Computed values

Crystal & Symmetry & Case & Functional & Remark & Result & observed \\
\hline
RbBaP & P6$_3$/mmc, hexagonal & - & GAM & - & elastic Debye temperature 187.9 K & - \\
Ga$_2$Al$_2$N$_3$P & Cmm2, orthorhombic & - & SCAN & doubtful & hole mass (harmonic mean over directions) 0.386 m_e & - \\
GeSnSe2 & P4/mmm & - & HSE & - & volume 24.8 Å³/atom & - \\
fluorite-type LuH2 & Fm-3m & - & rSCAN & - & volume 10.4 Å³/atom & volume 10.62 Å³/atom (diffraction) \\
Sc$_4$Sb$_3$Se & Cmmm, orthorhombic & - & r2SCAN+SOC & - & volume 24.2 Å³/atom & - \\
LaZnGa & Ima2, orthorhombic & on the lattice of LaZnAl & r²SCAN & - & resistivity at 300 K 68.1 μΩ cm & - \\
PdPt$_7$Ge$_2$ & Cm, monoclinic & - & r2SCAN+rVV10 & doubtful & density of states within about 0.2 eV of the Fermi level 0.532 states/eV per atom & - \\
D022 titanium trialuminide & I4/mmm, tetragonal & - & r²SCAN & - & lattice constant a 3.823 Å; lattice constant c 8.566 Å; density 3.417 g/cm³; mean distance to the nearest neighbour 2.703 Å & a = 3.854, c = 8.584 Å (diffraction), density 3.4 g/cm³ \\
SrCa3O4 & Pm-3m & +3% biaxial strain in the (001) plane, other dimensions held & DFT-LDA & - & theoretical smallest direct gap 3.105 eV & - \\
InAl$_3$BSb$_5$ & R3m, rhombohedral & - & PET-OMat-S (machine-learned potential) & - & shear modulus (Hill average) 25.07 GPa; Young's modulus (Hill average) 64.48 GPa; elastic constant C11 82.54 GPa; elastic constant C12 32.44 GPa; elastic constant C13 29.88 GPa; elastic constant C33 104.2 GPa & - \\
YCuP & P$\bar{6}$2m, hexagonal & on the lattice of YRuP & r²SCAN & - & density of states within about 0.2 eV of the Fermi level 0.776 states/eV per atom & - \\
YSc$_2$InN$_4$ & P4mm, tetragonal & - & PBEsol on HSE06 bands+SOC & doubtful & electron mobility at 300 K (along c) 0.314 cm²/(V s); electron mobility at 300 K (normal to the strained plane) 0.314 cm²/(V s); hole mobility at 300 K (along c) 11.28 cm²/(V s); hole mobility at 300 K (normal to the strained plane) 11.28 cm²/(V s) & - \\
Rb$_4$Na$_2$PAs & P$\bar{6}$m2, hexagonal & - & PET-MAD-S 1.6 (machine-learned potential) & - & lowest optical phonon at the zone centre (negative if imaginary) 49.58 cm⁻¹ & - \\
YAu2In & I4/mmm & - & DFT-LDA & - & theoretical band gap 0.00 eV & - \\
Ge3C & P63mc & - & OFR2 & - & volume 17.0 Å³/atom & - \\
IrPdCuAl & F-43m & +1% uniaxial strain along [110], other dimensions held & LAK & - & theoretical band gap 0.00 eV & - \\
GaBAs$_2$ & R3m, rhombohedral & at 5 GPa & MACE-MPA-0 (machine-learned potential) & - & lowest optical phonon at the zone centre (negative if imaginary) 83.85 cm⁻¹ & - \\
NaBeAs & P$\bar{6}$m2, hexagonal & - & PET-MAD-S 1.6 (machine-learned potential) & - & shear modulus (Hill average) 33.18 GPa; Young's modulus (Hill average) 79.81 GPa; elastic constant C11 159.7 GPa; elastic constant C12 32.67 GPa; elastic constant C13 1.59 GPa; elastic constant C33 63.39 GPa & - \\
Sc2Cd & Cmcm & - & r²SCAN & - & lowest optical phonon at the zone centre (negative if imaginary) 35.19 cm⁻¹ & - \\
Cs$_5$RbCl$_2$Br$_4$ & C2/m, monoclinic & - & GGA-PBEsol & doubtful & hole mass (harmonic mean over directions) 1.623 m_e & - \\
fluorite-type strontium chloride & - & -0.8% uniaxial strain along [110] & MACE-MPA-0+D3(BJ) (machine-learned potential) & without LO-TO splitting & highest zone-center phonon 183 cm-1 & - \\
TaW2Ru & F-43m & - & PET-OMAD-S (machine-learned potential) & without LO-TO splitting & highest zone-center phonon 201 cm-1 & - \\
CsKRb$_2$Mg$_4$Bi$_4$ & I4mm, tetragonal & on the lattice of CsKRb2Mg4Sb4 & r²SCAN & - & mean distance to the nearest neighbour 3.210 Å; mean distance from the Bi site to its 4 nearest neighbours 2.974 Å & - \\
NaBeP & P-6m2 & - & HSE & - & theoretical smallest direct gap 2.382 eV & - \\
HfTiSn$_4$ & I422, tetragonal & - & optPBE-vdW & - & density of states within about 0.4 eV of the Fermi level 0.717 states/eV per atom & - \\
SrAl2S4 & I422 & - & PET-OMat-S (machine-learned potential) & - & elastic constant C44 21.15 GPa; Poisson's ratio (Hill average) 0.253; longitudinal speed of sound in a polycrystal 4.934 km/s; transverse speed of sound in a polycrystal 2.838 km/s; elastic Debye temperature 325.1 K & - \\
1T-hafnium diselenide & P$\bar{3}$m1, trigonal & -2% uniaxial strain along [0001] & PET-OMat-S+D3(BJ) (machine-learned potential) & - & energy relative to the unstrained cell 1.696 meV/atom; uniaxial stress, positive in tension -1.151 GPa & - \\
Sr$_2$PtSe & R$\bar{3}$m, rhombohedral & - & PBEsol on HSE06 bands+SOC & - & electron mobility at 300 K (mean over directions) 137.9 cm²/(V s); electron mobility at 300 K (in the basal plane) 148.9 cm²/(V s); electron mobility at 300 K (along c) 116.0 cm²/(V s); hole mobility at 300 K (mean over directions) 51.76 cm²/(V s); hole mobility at 300 K (in the basal plane) 35.25 cm²/(V s); hole mobility at 300 K (along c) 84.78 cm²/(V s) & - \\
CsAgO2 & C2/c & - & GGA-PBEsol & - & volume 24.0 Å³/atom & - \\
Cs2Na2SeTe & P4mm & - & GGA-PBEsol & without LO-TO splitting & highest zone-center phonon 181 cm-1 & - \\
Zn2Sn & Fm-3m & - & MS-B86bl & - & formation energy 0.14 eV/atom & - \\
Sc2S3 & P-3m1 & - & r2SCAN+rVV10 & - & formation energy -2.19 eV/atom & Sc2S3 (Fddd): formation enthalpy -1171.5 kJ/mol (298 K) \\